Computed values

Compound & Space group & Case & Method & Remark & Result & expt. \\
\hline
orthorhombic K3PtAs & Cmcm & - & r2SCAN+rVV10 & - & formation energy -0.31 eV per atom & - \\
Hf6Hg4C5 & R-3m & - & r²SCAN & - & volume 15.9 Å³ per atom & - \\
alpha-Ta5Si3 & - & - & r2SCAN+rVV10 & - & density 13.09 g/cm³; energy above competing phases 52 meV/atom; cohesive energy 7.65 eV/atom; states at Fermi level 0.42 per eV per atom & density 13.06 g/cm³ (X-ray) \\
rhombohedral YNbN2 & R-3m & - & r2SCAN, with faces that PET-OMat relaxed and DFT didn't & - & formation energy of a 5 nm particle, from slabs that a learned potential alone relaxed -1.457 eV per atom & - \\
tetragonal HfSiSe(001) & P4/nmm & - & r2SCAN+rVV10 & - & surface energy 0.34 J/m² & - \\
monoclinic Cd3Sc2O6 & C2/m & - & r²SCAN & - & formation energy -2.34 eV per atom & - \\
LiSbF6 & R-3 & - & r2SCAN+rVV10 & - & theoretical band gap 6.22 eV & - \\
Si: silicon with 1 O and 2 H added, and 1 Si removed, structure fec2b9 & - & - & r²SCAN & - & energy from the start -1.57 eV & - \\
hexagonal ordered K0.5Na0.5Po & P6_3/mmc & - & HSE & - & theoretical least direct gap 0.45 eV & - \\
Na3SmBr6 & R-3 & - & the free ion's multiplets & - & free f ion's effective moment at 300 K 1.6 μB & - \\
NaCl-type RhH(111) & - & another cut & r²SCAN & - & work function 5.27 eV & - \\
orthorhombic CsSrI3 & Cmcm & - & r2SCAN+rVV10 & - & formation energy -1.91 eV per atom & - \\
cubic PbMoO4 & P2_13 & - & r²SCAN & - & net magnetic moment 0.00 μB per atom & - \\
In4PAs3 grown cation-first on AlGa3As4 that is strained by +0.5% & - & - & LDA & positive if it keeps its carrier in the second material & valence band offset -0.351 eV; conduction band offset -0.532 eV & - \\
PdF2-type MgF2 & - & - & r²SCAN & - & volume 10.0 Å³ per atom & MgF2 (P42/mnm): volume 10.88 Å³/atom (diffraction) \\
tetragonal LaMg2Ge2(001) & P4/mmm & - & r²SCAN & - & surface energy 1.06 J/m² & - \\
beta-MgMoO4 & C2/m & - & NEVPT2 & - & energy of Ni²⁺'s ³T2 band 0.96 eV; energy of Ni²⁺'s ³T1(F) band 1.64 eV; energy of Ni²⁺'s ³T1(P) band 3.27 eV & - \\
hexagonal Li2O2 & P63/mmc & - & r²SCAN & - & density 2.39 g/cm³; energy above competing phases -34 meV/atom; cohesive energy 3.74 eV/atom & density 2.31 g/cm³ (hexagonal, 298 K) \\
tetragonal KLaZrO4 & P-42_1m & - & r²SCAN & - & volume 16.1 Å³ per atom & - \\
L12 LuGa3 & - & - & r²SCAN & - & formation energy -0.50 eV per atom & formation enthalpy -209 kJ/mol (high-temperature direct synthesis calorimetry) \\
four-coordinate vacancy in polar HfO2 at a relative chemical potential Δμ(O) of −1.5 eV & - & - & HSE & - & relaxation energy of the first electron 1.36 eV; correlation energy U 0.224 eV; binding energy 0.000 eV & - \\
Ag–1 at.% Zr alloy (200 nm grain size, Σ5(310) GBs) & - & - & PBE with saddles & - & activation energy of silver at the annealed coverage 0.772 eV; segregation energy -0.448 eV & - \\
Th2Ru2SnC & Immm & - & r²SCAN & - & formation energy -0.44 eV per atom & - \\
monoclinic Zr6Pd11 & C2/m & - & r²SCAN & - & net magnetic moment 0.00 μB per atom & - \\